Simulation summary

SnPbBaTeSe2 [#156]
functional: r2SCAN+rVV10
formation energy from the elements: -1.1 eV per atom

lithium strontium antimonide LiSrSb [#62]
functional: r²SCAN
cell volume per atom: 28 Å³/atom
expt.: volume = 27.29 Å³/atom (diffraction)

TaAlCsSi2N5 [#143]
functional: r2SCAN+rVV10
formation energy from the elements: -1.2 eV per atom

molybdenum sulfide selenide [#187]
functional: r²SCAN
magnetic moment per atom: 0.0 μ_B/atom

intermetallic Ni2Pd2Pt [#166]
functional: r²SCAN
formation energy from the elements: -0.1 eV per atom

calcium magnesium oxide CaMg4O5 [#87]
functional: r²SCAN
shear modulus: 114 GPa
Young's modulus (Y): 273 GPa

CuAsTe [#62], (100) slab
functional: RPBE
remark: on (100), next to As, Cu and Te
dissociative chemisorption energy of O2 with fragments on neighbouring sites at the RPBE level: -0.81 eV

Ti17Ta3PtAu11C16 [P-3m1], (0001) surface
functional: RPBE
remark: on the PtAu3 side of (0001), nearest to Pt
dissociative adsorption barrier of gas-phase H2 (RPBE): 0.11 eV

NaBa2IO6 [Fm-3m]
functional: HSE06
calculated smallest direct gap: 4.52 eV
bandgap calculated with spin–orbit coupling (SOC): 4.52 eV

ZrNbGa2Al2 [C2/m]
functional: r²SCAN
formation energy from the elements: -0.5 eV per atom

niobium aluminum boride NbAlB [#63]
functional: r²SCAN
formation energy from the elements: -0.6 eV per atom

Ni3Pt8Cu [P-3m1], (20-2-1) surface, slab: large
functional: r²SCAN
ΔE_F* (r2SCAN): 0.13 eV

lanthanum titanium tantalum nitride LaTi3Ta3N10 [#38]
functional: r²SCAN
cell volume per atom: 12 Å³/atom

CaLaTl2 [Fm-3m]
functional: r²SCAN
theoretical density: 8.08 g cm⁻³
decomposition energy (negative if stable): -10 meV atom⁻¹
cohesive energy (E_coh): 3.09 eV per atom
total DOS at the Fermi energy: 0.71 per eV per atom

Na16Si7O24 [#1]
functional: HSE06
calculated smallest direct gap: 4.15 eV
theoretical density: 2.51 g cm⁻³
decomposition energy (negative if stable): 74 meV atom⁻¹

copper(II) nitrate [#147]
functional: r2SCAN+U+rVV10
formation energy from the elements: -0.4 eV per atom
expt.: Cu(NO3)2 (phase not stated): formation enthalpy = -0.354 eV/atom (298 K)

cobalt cadmium nitride Co3CdN [#221], compare: elements
functional: PBEsol
GGA-PBEsol atomic volume: 10.83 Å³/atom
PBEsol formation energy: -0.054 eV per atom
largest magnetic moment on any atom in GGA-PBEsol: 0.96 μB
expt.: volume = 11.34 Å³/atom (diffraction)

HgRh2S4 [P2/m]
functional: r²SCAN
cell volume per atom: 21 Å³/atom

lithium hexafluoroarsenate [#148]
functional: r²SCAN
cell volume per atom: 12 Å³/atom

MgSi2O5 [#55]
functional: r²SCAN
theoretical density: 3.00 g cm⁻³
decomposition energy (negative if stable): 54 meV atom⁻¹
cohesive energy (E_coh): 6.15 eV per atom

zinc indium tin nitride Zn5In2Sn5N12 [#8]
functional: TASK
calculated smallest vertical gap minus fundamental gap at the TASK level: 0.00 eV

SmBr2F [#160], (0001) slab
functional: r2SCAN+rVV10
remark: 4f levels left out
electron affinity Eea calculated with a semilocal XC functional: 3.58 eV
IE (semilocal DFT): 7.68 eV

barium indium iodide BaInI3 [#176]
functional: HSE06
calculated band gap: 1.3 eV

intermetallic PdIn3 [#62]
functional: r²SCAN
formation energy from the elements: -0.3 eV per atom